Simulation summary

[r²SCAN] Mg2Y3ScPd6 in I4mm: formation energy = -0.83 eV/atom
[r²SCAN] Zr2PtGe2 in C2/m: density of states within about 0.4 eV of the Fermi level = 0.433 states/eV per atom, shear modulus (Hill average) = 68.31 GPa, Young's modulus (Hill average) = 178.7 GPa, Poisson's ratio (Hill average) = 0.308, longitudinal speed of sound in a polycrystal = 5.075 km/s, transverse speed of sound in a polycrystal = 2.672 km/s
[r²SCAN] Ti4Pt4Ge3Si in R3m, neutral Pt vacancy (site 3 of 4), 36-atom cell, from the pure elements: formation energy = 3.73 eV
[GGA-PBEsol] CaYPt2 in Fm-3m, point defect Ir_{Pt}, on 1 of 16 sublattice sites: density of states within about 0.4 eV of the Fermi level = 0.409 states/eV per atom
[rev-vdW-DF2] Ti4Al in Imma, (100) surface plane, 8.8 Å thick film (remark: doubtful: it includes the strain energy of another functional's geometry): surface energy = 2.10 J/m2
[HSE] Ba2CaWO6 (barium calcium tungstate) in C2/m, (010) surface plane, 5.9 Å thick film: computed band gap = 3.78 eV [observed: bulk Ba2CaWO6 (I4/m): optical gap 3.6 eV (at room temperature, from the onset of optical absorption)]
[GGA-PBEsol] Pd5SnP in P4/mmm, point defect Sb_{Sn}, on 1 of 4 sublattice sites: density of states within about 0.4 eV of the Fermi level = 0.429 states/eV per atom
[r²SCAN] MgLaPt2Al2 in P-3m1, (11-20) surface plane, 8.8 Å thick film: work function = 4.01 eV
[GGA-PBEsol] Ru2Si, slab model of the (010) surface, ~8 Å thick, outermost Ru replaced by Co: work function = 4.78 eV
[r²SCAN] TaNbMoCr in F-43m: volume = 15.7 Å³/atom
[HSE03] W3Al8 in C2/m, (100) surface plane, 4.5 Å thick film: density of states within about 0.2 eV of the Fermi level = 0.447 states/eV per atom
[r2SCAN+D3(BJ)-ATM] LaScTiIr2 in I-4m2, (100) surface plane, 8.5 Å thick film: work function = 3.25 eV
[r2SCAN+SOC] WTi2SiC4 in Pm, point defect V_{W}^0 (site 2 of 2), 32 atoms per supercell: density of states within about 0.4 eV of the Fermi level = 0.267 states/eV per atom
[r2SCAN+D3(BJ)-ATM] Zr5TaZn4 in P4/mmm, neutral Ta-on-Zn antisite (next to 6 Zn and 8 Zr), 40-atom cell, from the pure elements (remark: doubtful: it includes the strain energy of another functional's geometry): formation energy = 0.97 eV
[MS-PBEl] LuCuO2 in P63/mmc, point defect Sr_{Lu}, on 1 of 8 sublattice sites (remark: doubtful: it includes the strain energy of another functional's geometry): substitution energy = 3.11 eV
[GGA-PBEsol] CsGaBiH in P3m1: shear modulus (Hill average) = 12.80 GPa, Young's modulus (Hill average) = 32.43 GPa, elastic constant C11 = 54.68 GPa, elastic constant C12 = 19.17 GPa, elastic constant C13 = 11.88 GPa, elastic constant C33 = 27.67 GPa